Simulation summary

| formula | space group | case | measured | method | volume [Å3/atom] |
|---|---|---|---|---|---|
| Sc2BN3 | C2/m | - | - | PET-OMAD-S (machine-learned potential) | 10.5 |
| Fe3N | P6322, hexagonal | - | volume 10.58 Å³/atom (diffraction) | DFT-PBEsol | 9.6 |
| AlB2P2As | Imm2, orthorhombic | external pressure of 7.5 GPa | - | rSCAN | 14.2 |
| Ba2LaAsO6 | C2/m | - | - | MACE-MPA-0 (machine-learned potential) | 15.3 |
| Hf3MoRu2 | P4/mmm, tetragonal | - | - | DFT-HSE06 | 17.2 |
| Na2AgTlCl6 | R3, rhombohedral | - | - | HISS | 25.3 |
| SiP | R-3m, rhombohedral | biaxially strained by -2% in the (0001) plane | unstrained SiP (Cmc21): volume 20.64 Å³/atom (293 K, diffraction) | r2SCAN+D3(BJ) | 19.6 |
| Lu4O | Pm-3m, cubic | - | - | DFT-PBEsol | 21.1 |
| TiRuNiAl | P4mm, tetragonal | - | - | OFR2 | 13.2 |
| Ga7NP6 | I-4m2, tetragonal | - | - | DFT (LDA) | 18.3 |
| Al7GaC2O8 | Cm, monoclinic | - | - | DFT-PBEsol | 12.6 |
| B2CSe | I-42d, tetragonal | - | - | DFT-r2SCAN | 9.8 |
| KRb3Br3ClF4 | Amm2, orthorhombic | - | - | DFT-PBEsol | 25.2 |
| GeSi6C | R3m, rhombohedral | +1.6% strain applied along the [1-100] axis | - | GFN1-xTB (tight binding) | 20.0 |
| thortveitite-type In2Si2O7 | - | -1% strain applied along the [001] axis | unstrained In2Si2O7 (C2/m): volume 11.89 Å³/atom (300 K, diffraction) | DFT-HSE06 | 11.9 |
| Na2PH | I4mm, tetragonal | - | - | DFT-PBEsol | 20.0 |
| HgPbO3 | R3c, rhombohedral | - | - | MACE-MPA-0 (machine-learned potential) | 14.8 |
| MgCdPb2N4 | I-4 | - | - | DFT-r2SCAN | 16.1 |
| AgCu2AsO4 | Pmn21 | - | - | MACE-MPA-0 (machine-learned potential) | 13.2 |
| ScRhIr2 | P4/mmm, tetragonal | - | - | DFT-r2SCAN | 15.0 |
| In4AuSbAs4 | Imm2, orthorhombic | - | - | DFT-HSE06 | 28.8 |
| chalcopyrite MgSiP2 | - | +2% strain applied along the [110] axis | unstrained MgSiP2 (I-42d): volume 20.65 Å³/atom (diffraction) | DFT-PBEsol | 20.8 |
| H4GeNCl3 | R3, rhombohedral | external pressure of 1 GPa | - | MACE-MPA-0+D3(BJ) (machine-learned potential) | 16.9 |
| TiVNb2N2 | Imm2, orthorhombic | - | - | DFT-HSE06 | 12.7 |
| Ba2Y2O5 | C2/m, monoclinic | -1.5% strain applied along the [100] axis | - | MACE-MPA-0 (machine-learned potential) | 17.8 |
| AgSnSb | F-43m | - | - | optB88-vdW | 27.6 |
| Ca3SnSe4 | P4/mmm | at 1 GPa | - | AM05 | 25.5 |
| ScZr2PdCu2Al3 | Amm2 | - | - | AM05 | 16.6 |
| Mg2HfZrN4 | P2/m, monoclinic | - | - | DFT-r2SCAN | 11.3 |
| Al5P3As2 | R3m | - | - | r2SCAN+D4 | 21.3 |
| 1T-VS2 | P-3m1, trigonal | +1.2% strain applied along the [11-20] axis | - | rVV10 | 17.8 |
| BaIrNiCu | R3m, rhombohedral | - | - | DFT (LDA) | 19.9 |